Formula  Space group  experiment  Functional  RPA atomic volume [Å3/atom]
kalicinite (potassium bicarbonate)  -  volume 12.80 Å³/atom (diffraction)  the RPA on the volume (on r2SCAN's orbitals)  12.58
trigonal Na$_3$LaO$_3$  #162  -  the RPA on the volume (on PBEsol's orbitals)  15.86
tetragonal Hf$_2$MoSi$_2$  #127  -  the RPA on the volume (on r2SCAN's orbitals)  16.54
tetragonal HfCo$_2$B$_2$  #139  -  the RPA on the volume (on r2SCAN's orbitals)  10.12
tetragonal ThRuSi$_3$  #107  -  the RPA on the volume (on r2SCAN's orbitals)  17.66
wolframite-type scandium tantalate  #13  -  the RPA on the volume (on r2SCAN's orbitals)  11.59
orthorhombic lithium magnesium germanate  #31  -  the RPA on the volume (on r2SCAN's orbitals)  10.72
monoclinic ordered Mg$_{0.4}$Cd$_{0.6}$Te$_{0.2}$S$_{0.8}$  #8  -  the RPA on the volume (on r2SCAN's orbitals)  25.47
AgHg2AlTe4  I-4  -  the RPA on the volume (on r2SCAN's orbitals)  32.49
orthorhombic indium oxyhydroxide  #31  volume 9.80 Å³/atom (diffraction)  the RPA on the volume (on r2SCAN's orbitals)  10.03
triclinic AgIn$_2$Te$_3$I  #1  -  the RPA on the volume (on r2SCAN's orbitals)  35.37
NiB4  R-3m  -  the RPA on the volume (on r2SCAN's orbitals)  7.33
rhombohedral K$_4$Pb$_3$O$_8$  #166  -  the RPA on the volume (on r2SCAN's orbitals)  17.69
triclinic U$_3$O$_8$(OH)$_2$  #2  volume 14.16 Å³/atom (diffraction)  the RPA on the volume (on r2SCAN's orbitals)  14.21
O3-LiMoO$_2$  -  -  the RPA on the volume (on r2SCAN's orbitals)  8.95
triclinic InAsO$_4$·H$_2$O  #2  -  the RPA on the volume (on r2SCAN's orbitals)  10.90
monoclinic Co$_4$Al$_5$Si  #12  -  the RPA on the volume (on r2SCAN's orbitals)  13.48
monoclinic NaGeSbO$_5$  #15  volume 12.40 Å³/atom (diffraction)  the RPA on the volume (on PBEsol's orbitals)  12.27
orthorhombic Zn$_3$CrN$_4$  #31  -  the RPA on the volume (on r2SCAN's orbitals)  11.57
orthorhombic Th$_2$AlSi$_2$  #71  -  the RPA on the volume (on r2SCAN's orbitals)  22.41
olivine-type LiCaAsO$_4$  -  -  the RPA on the volume (on r2SCAN's orbitals)  12.95